{"formula": "sodium hexathiohypodiphosphate", "sg": "C2/m", "xc": "r²SCAN", "density [g/cm³]": 2.11, "energy above competing phases [meV/atom]": -51, "cohesive energy [eV/atom]": 3.41}
{"formula": "K2NiI2Br2", "sg": "I4/mmm", "xc": "r2SCAN+rVV10", "density [g/cm³]": 4.08, "energy above competing phases [meV/atom]": 32, "cohesive energy [eV/atom]": 3.05}
{"formula": "rutile-type palladium(II) fluoride", "sg": "P42/mnm", "xc": "r²SCAN", "largest altermagnetic splitting [eV]": 0.32, "mean altermagnetic splitting [eV]": 0.067, "lead of the best altermagnetic order over the best other [meV per magnetic atom]": 13.1}
{"formula": "Hf3Os2Ge3", "sg": "Cmcm", "xc": "r²SCAN", "formation energy [eV/atom]": -0.54}
{"formula": "Sr2NiH5", "sg": "Pmn21", "xc": "r²SCAN", "net magnetic moment [μB/atom]": 0.00}
{"formula": "WMo2S4", "sg": "C2/m", "xc": "r2SCAN+rVV10", "density [g/cm³]": 7.55, "energy above competing phases [meV/atom]": 187, "cohesive energy [eV/atom]": 5.33, "states at Fermi level [per eV per atom]": 0.53}
{"formula": "W5Mn2B13", "sg": "P-6m2", "xc": "r²SCAN", "largest atomic moment [μB]": 1.65, "magnetisation [T]": 0.00, "size of the spin polarisation at Fermi level [%]": 0.0, "lead of parallel spins over the best other order [meV per magnetic atom]": -68}
{"formula": "Cu2O(OH)F", "sg": "Cc", "xc": "r²SCAN", "density [g/cm³]": 3.99, "cohesive energy [eV/atom]": 3.82}
{"formula": "Li2RhCdIn", "sg": "R-3m", "xc": "r²SCAN", "net magnetic moment [μB/atom]": 0.00}
{"formula": "CsH", "sg": "Cmme", "xc": "r²SCAN", "formation energy [eV/atom]": -0.21, "experiment": "CsH (Fm-3m): formation enthalpy -54.19 kJ/mol (powder, 298.15 K, National Bureau of Standards evaluation of thermochemical measurements)"}
{"formula": "Ni4Mn5F18", "sg": "P321", "xc": "r2SCAN+U", "volume [Å³/atom]": 12.0}
{"formula": "NaTaO3", "sg": "Im-3", "xc": "r²SCAN", "theoretical least direct gap [eV]": 3.18, "experiment": "NaTaO3 (orthorhombic perovskite, Pnma): band gap 4.0 eV"}
{"formula": "Mn4FeSb5", "sg": "P63/mmc", "xc": "r²SCAN", "largest atomic moment [μB]": 3.91, "magnetisation [T]": 0.98, "size of the spin polarisation at Fermi level [%]": 31, "lead of parallel spins over the best other order [meV per magnetic atom]": 28}
{"formula": "NaAgSnSe2", "sg": "Pmn21", "xc": "HSEsol", "formation energy [eV/atom]": -0.59}
{"formula": "Tl3Bi2O4Br3", "sg": "P4/mmm", "xc": "HSE06", "theoretical band gap [eV]": 2.32}
{"formula": "RbTaN2", "sg": "I-42d", "xc": "r²SCAN", "density [g/cm³]": 6.23, "energy above competing phases [meV/atom]": -237, "cohesive energy [eV/atom]": 5.68}
{"formula": "La5Sn3I", "sg": "P63/mcm", "xc": "PBE", "density [g/cm³]": 6.60, "energy above competing phases [meV/atom]": -6, "cohesive energy [eV/atom]": 4.42, "states at Fermi level [per eV per atom]": 0.75}
{"formula": "Li3AuSe2", "sg": "P42/mcm", "xc": "HSE06", "theoretical least direct gap [eV]": 3.38}
{"formula": "RbYSe2", "sg": "P63/mmc", "xc": "r2SCAN+rVV10", "formation energy [eV/atom]": -2.04}
{"formula": "iron tetrafluoride", "sg": "I4/mmm", "xc": "r2SCAN+U", "largest atomic moment [μB]": 3.17, "magnetisation [T]": 0.00, "lead of parallel spins over the best other order [meV per magnetic atom]": -31.1}
{"formula": "U2W2C3", "sg": "C2/m", "xc": "the Hubbard-I limit (on PBEsol, with multiplets scaled as the lanthanides' are)", "f ion's valence in the Hubbard-I limit": 4}
{"formula": "H3B7O9", "sg": "P1", "xc": "PBE", "volume [Å³/atom]": 24.7}
{"formula": "PbCdO2", "sg": "P3121", "xc": "r2SCAN+rVV10", "density [g/cm³]": 8.43, "energy above competing phases [meV/atom]": 193, "cohesive energy [eV/atom]": 3.63}
{"formula": "KLuZnSe3", "sg": "Cmcm", "xc": "G₀W₀@HSE06", "least direct gap by G0W0 from HSE06 [eV]": 3.97, "excess of the least direct gap over the band gap by G0W0 from HSE06 [eV]": 0.00}
{"formula": "Tl2SeO3", "sg": "C2/m", "xc": "r2SCAN+rVV10", "bulk modulus [GPa]": 20}
{"formula": "Cd5Mn3I16", "sg": "C2", "xc": "r2SCAN+rVV10", "density [g/cm³]": 4.82, "energy above competing phases [meV/atom]": 44, "cohesive energy [eV/atom]": 2.38}
{"formula": "GdMg8", "sg": "P-3m1", "xc": "PBE", "largest atomic moment [μB]": 7.15, "magnetisation [T]": 0.00, "size of the spin polarisation at Fermi level [%]": 0.0, "lead of parallel spins over the best other order [meV per magnetic atom]": -10.9}
{"formula": "W4Co2Ni3Be3", "sg": "Amm2", "xc": "r²SCAN", "net magnetic moment [μB/atom]": 0.39}
{"formula": "cobalt oxyhydroxide", "sg": "Cm", "xc": "r2SCAN+U", "shear modulus [GPa]": 128, "Young's modulus [GPa]": 314}
{"formula": "barium gallate", "sg": "Ima2", "xc": "r2SCAN+U", "theoretical band gap [eV]": 3.47}
{"formula": "Ga5Al(BO3)6", "sg": "P-1", "xc": "r²SCAN", "theoretical band gap [eV]": 5.28}
{"formula": "Cs3OCl", "sg": "I4/mcm", "xc": "PBEsol", "net magnetic moment [μB/atom]": 0.00}